InKCs₂Br₄ (P2/m, no. 10) / r2SCAN / heat of formation: -1.77 eV atom⁻¹
ZrSrO₃ (R3̄c, no. 167) / HSE06+BSE / lowest direct exciton binding energy: 0.610 eV / n(589 nm) with excitonic effects: 2.117
SnPdAu (F4̄3m, no. 216) / PBEsol / average DOS within approximately ±0.2 eV of the Fermi level: 0.475 states/eV per atom / mean magnitude of the group velocity on the Fermi surface: 9.294 10⁵ m/s
Pb₃As₄ (P4̄3m, no. 215) / rev-vdW-DF2 / average volume per atom: 30.7 Å3/atom
η-Sn₄Au (Ccce, no. 68), -1.6% (010) biaxial strain / HISS+SOC / average DOS within approximately ±0.2 eV of the Fermi level: 0.353 states/eV per atom / half-trace of the in-plane stress tensor (compression negative): -1.608 GPa
GaS (R3̄m, no. 166) / HSE06+D3 / mass density: 3.827 g/cm³ / average distance from each atom to its closest neighbor: 2.330 Å / lattice constant a: 3.592 Å / length of lattice vector c: 23.72 Å / ⟨d⟩ from the S site to its 3 NNs: 2.330 Å [measured: a = 3.605, c = 23.45 Å (3-layer polytype, powder X-ray diffraction); GaS (hexagonal (lamellar), P63/mmc): density 3.86 g/cm³]
AgNa₂AsO₄ (I4̄, no. 82) / rev-vdW-DF2 / calculated direct band gap: 1.340 eV
AgY₂Si (Amm2, no. 38) / MACE-MPA-0 (machine-learned potential) / K_0: 65 GPa
ordered In₀.₂₅Al₀.₇₅As (P4̄3m, no. 215), ε_[001] = +0.8%, uniaxial / HSE06 / calculated direct band gap: 2.181 eV
InAlGa₂P₂Bi₂ (Amm2, no. 38) / PBEsol / K_0: 55 GPa
Ni₃Sb (P6₃/mmc, no. 194) / r²SCAN+SOC / average DOS within approximately ±0.2 eV of the Fermi level: 0.747 states/eV per atom
GeS (P4/nmm) / optB88-vdW / average volume per atom: 21.5 Å3/atom [measured: GeS (Pnma): volume 20.48 Å³/atom (diffraction)]
Al₃InB₂As₆ (P3m1, no. 156), at the lattice parameters of InAl₃B₂P₆ / r2SCAN / average distance from each atom to its closest neighbor: 2.224 Å / d_avg (As site to first-shell neighbours): 2.277 Å
Pt₁₀TaHf (C2/m, no. 12) / MACE-MPA-0 (machine-learned potential) / Voigt–Reuss–Hill shear modulus: 83.07 GPa / isotropic Young's modulus in the Voigt–Reuss–Hill (VRH) scheme: 223.6 GPa / maximum phonon frequency at Γ (simulation cell): 177.3 cm⁻¹ / ΔH_mix relative to TaPt₅ (Cmmm) and HfPt₅ (Cmmm): -3.035 meV/atom / isotropic Poisson ratio (VRH): 0.346 / v_L (polycrystal): 4.202 km/s
ZnRh₅ (P4/mmm, no. 123), +2.4% biaxial strain parallel to (001), zero out-of-plane strain / r2SCAN / calculated energy band gap: 0.00 eV
Ga₂Cu₂TeS₃ (C2, no. 5) / PBEsol / K_0: 77 GPa
Co2SbAsS2 (P21) / r²SCAN+rVV10 / heat of formation: -0.47 eV atom⁻¹
CuNa₂PS₄ (I4̄, no. 82), at the lattice parameters of Ag₂CuPS₄ / r2SCAN / average distance from each atom to its closest neighbor: 2.208 Å / ⟨d⟩ from the Na site to its 4 NNs: 2.616 Å
scheelite-type WSrO₄ / rev-vdW-DF2 / calculated energy band gap: 4.44 eV
ZrSi₂CGe₂ (Imm2, no. 44), -1.5% (100) biaxial strain / r2SCAN / average volume per atom: 18.5 Å3/atom
In₃AuBa₂ (Cm, no. 8), +3% (001) biaxial strain / PBEsol / average DOS within approximately ±0.2 eV of the Fermi level: 0.759 states/eV per atom / elastic strain energy: 10.46 meV/atom / half-trace of the in-plane stress tensor (compression negative): 1.812 GPa
CuAuBi3 (P21/m) / HSE06 (remark: doubtful) / average DOS within approximately ±0.2 eV of the Fermi level: 0.387 states/eV per atom
SrCaRh2Zn (Imm2) / HSE06 / lowest zone-center optical phonon frequency (negative if imaginary): 89.73 cm⁻¹
InGa2N3 (P3m1), +2.4% biaxial strain in the (0001) plane, other dimensions held / HSE06 / calculated energy band gap: 1.41 eV
SnMg₂SiN₄ (I4̄2m, no. 121), ε_[100] = -1.5%, uniaxial / PET-OMat-S+D3(BJ) (machine-learned potential) / elastic strain energy: 0.807 meV/atom / uniaxial stress (+ tensile, − compressive): -1.365 GPa
RbLiSnCl6 (P312), at 4 GPa / BLYP / calculated direct band gap: 3.010 eV
Hf3S2SeTe3 (R3), -3% biaxial strain in the (0001) plane, other dimensions held / r²SCAN+D3(BJ) / average distance from each atom to its closest neighbor: 2.641 Å / shortest Hf–X distance (X in the first shell): 2.515 Å / maximum first-shell bond length around hafnium: 2.868 Å
NiMoTi (Fmmm, no. 69) / PBEsol / K_0: 212 GPa
BiCa₄TeSBr (I4̄m2, no. 119) / r2SCAN / maximum phonon frequency at Γ (simulation cell): 217.1 cm⁻¹ / ΔH_mix relative to Ca₄BiTe₂Br (I4/mmm) and Ca₄BiS₂Br (I4/mmm): 3.514 meV/atom
ScLiSe₂ (P3̄m1, no. 164) / HSE06 / calculated direct band gap: 2.984 eV / harmonic mean of the directional hole effective masses: 0.373 m_e
BiPO₂F₆ (P1̄, no. 2), at the lattice parameters of SbPO₂F₆ / HSE06+D3(BJ) / calculated direct band gap: 4.729 eV
Zn₃HgSeTe₃ (R3m, no. 160) / r2SCAN / lowest zone-center optical phonon frequency (negative if imaginary): 21.22 cm⁻¹